r2SCAN predicts that the (001) surface of LaMg8Al4 (space group I4/mmm) has an E_vac − E_F of 4.11 eV.

r2SCAN+rVV10 gives the (101) surface plane of SrYPd2 (space group P2_1/m) an E_vac − E_F of 2.98 eV.

In the lab, the (211) surface of Ta (Im-3m) shows a work function of 4.45 eV ((211) face). r2SCAN gives the (211) surface plane of body-centered cubic tantalum an E_vac − E_F of 3.94 eV.

r2SCAN predicts that the (11-20) surface plane of Ta2Nb3Mo2 (space group R-3m) has an E_vac − E_F of 4.64 eV.

r2SCAN+rVV10 gives the (110) surface of Mn2TeO6 (space group P42/mnm) an E_vac − E_F of 6.01 eV.

r2SCAN gives the (210) surface plane of Ga2AsS (space group P4/mmm) an E_vac − E_F of 4.94 eV.

r2SCAN gives the (10-10) surface plane of Hf3InC2 MAX phase an E_vac − E_F of 3.70 eV.

r2SCAN gives the (110) surface plane of inverse perovskite Sc3AlC an E_vac − E_F of 2.45 eV.